First-principles data

A15 Zr3Sn [Pm-3n]
functional: PBEsol
mass density: 7.542 g/cc
average nearest-neighbor distance ⟨dNN⟩: 2.867 Å
lattice parameter a: 5.570 Å
mean distance d_avg of the 12 nearest atoms from the Sn site: 3.114 Å
lab value: a = 5.634 Å (beta-W type, Guinier X-ray diffraction)

Sr3HfZr2O9 [P4/mmm], -1% uniaxial strain along [001]
functional: revTPSS
volume: 14.2 Å3/atom

cadmium metastannate [Cm, No. 8], under biaxial strain of +2% in the (100) plane, other dimensions fixed
functional: MACE-MPA-0 (machine-learned potential)
strain-induced change in total energy: 11.19 meV per atom
⟨σ∥⟩ (tension positive): 6.451 GPa

PtCu₅Al₂ [R3̄m, No. 166], pressure: 2 GPa
functional: r2SCAN
calculated energy band gap: 0.00 eV

GeSSe [P3m1, No. 156]
functional: r²SCAN+rVV10
N(E) within ~0.2 eV of EF: 0.164 states/eV per atom

MnCo₃ [P4/mmm, No. 123], (001) biaxial strain, ε = +1%
functional: MACE-MPA-0 (machine-learned potential)
volume: 11.6 Å3/atom

cubic perovskite calcium hafnium oxide [Pm3̄m, No. 221]
functional: HSE06@PBE
calculated minimum direct energy gap: 5.687 eV

SrAgAs [P6₃/mmc, No. 194], +1.2% [11̄00] uniaxial strain
functional: MACE-MPA-0 (machine-learned potential)
volume: 25.6 Å3/atom
lab value: unstrained SrAgAs (P63/mmc): volume = 24.55 Å³/atom (diffraction)

IrRuCl₆, atomically thin sheet, uniaxial ε = -1% along the shortest lattice translation
functional: PBEsol
N(E) within ~0.2 eV of EF: 0.859 states/eV per atom
spin polarization around the Fermi energy: -92.12 %
maximum local spin moment: 0.638 μ_B
strain-induced change in total energy: 0.449 meV per atom
uniaxial stress as force per unit width (positive for tension): -0.263 N/m

BaPbHf2O6 [P4/mmm], -2.4% biaxial strain in the (001) plane, other dimensions held
functional: r2SCAN
average nearest-neighbor distance ⟨dNN⟩: 2.205 Å
distance from barium to the closest atom in its first coordination shell: 2.867 Å
maximum distance from Ba to its first-shell neighbors: 2.903 Å

NiCu [I4₁/amd, No. 141], (001) biaxial strain, ε = +0.75%
functional: PBE
density of states at the Fermi level: 1.054 states/eV per atom
average Fermi velocity: 1.934 10⁵ m/s
strain-induced change in total energy: 0.351 meV per atom

LaCo₂As₂ [I4/mmm, No. 139]
functional: PBEsol
volume: 16.6 Å3/atom
lab value: volume = 17.21 Å³/atom (298 K, diffraction)

W₂SeTe₃ [P3̄m1, No. 164], P3̄m1 ordering, 5% unlike pairs
functional: PBE+D3(BJ)
mass density: 9.933 g/cc
average nearest-neighbor distance ⟨dNN⟩: 2.665 Å
lattice parameter a: 3.443 Å
c-axis lattice parameter: 27.02 Å

GeTeO₄ [Cmmm, No. 65]
functional: PBEsol
lattice parameter a: 6.756 Å
b-axis lattice constant: 6.798 Å
c-axis lattice parameter: 3.095 Å
mass density: 6.172 g/cc
average nearest-neighbor distance ⟨dNN⟩: 1.962 Å
distance from germanium to the closest atom in its first coordination shell: 1.900 Å

BaHfN₂ [R3m, No. 160]
functional: PBEsol
static dielectric constant ε0: 12.5

TaNbMo₂P₄ [Amm2, No. 38], (001) biaxial strain, ε = -1.5%
functional: r2SCAN
volume: 14.9 Å3/atom

rhombohedral elemental antimony [R3̄m, No. 166], -1.2% [0001] uniaxial strain
functional: SCAN
volume: 29.9 Å3/atom
lab value: unstrained Sb (R-3m): volume = 30.21 Å³/atom (299 K, diffraction)

Sc2Ga2AlN5 [R3m]
functional: PBEsol
mass density: 5.464 g/cc
average nearest-neighbor distance ⟨dNN⟩: 2.133 Å
lattice parameter a: 3.045 Å
c-axis lattice parameter: 37.05 Å
mean distance d_avg of the 6 nearest atoms from the Ga site: 2.135 Å

RbNiCl3 [P63/mmc], -3% biaxial strain in the (0001) plane
functional: WC
maximum local spin moment: 1.441 μ_B
lab value: unstrained RbNiCl3 (P63/mmc): ordered moment = 1.6 μB (for Ni, extrapolated to 0 K)

alpha-WSnO₄, under biaxial strain of +2.4% in the (010) plane, other dimensions fixed
functional: PBEsol
strain-induced change in total energy: 7.769 meV per atom
⟨σ∥⟩ (tension positive): 3.928 GPa

h-boron nitride, -2% [11̄00] uniaxial strain
functional: LDA
calculated energy band gap: 3.41 eV
lab value: unstrained BN (hexagonal, P63/mmc): band gap = 6.4 eV (approximate)

L10-ordered MnGa
functional: PBE
mass density: 7.713 g/cc
average nearest-neighbor distance ⟨dNN⟩: 2.648 Å
lattice parameter a: 2.709 Å
c-axis lattice parameter: 3.656 Å
mean distance d_avg of the 12 nearest atoms from the Mn site: 2.668 Å

lithium chromite [C2/m, No. 12]
functional: r2SCAN
net magnetization: 0.00 μB per atom

Ti3GeO8 [Cmmm], +2.4% biaxial strain in the (010) plane, other dimensions held
functional: MACE-MPA-0 (machine-learned potential)
strain-induced change in total energy: 20.00 meV per atom
⟨σ∥⟩ (tension positive): 12.11 GPa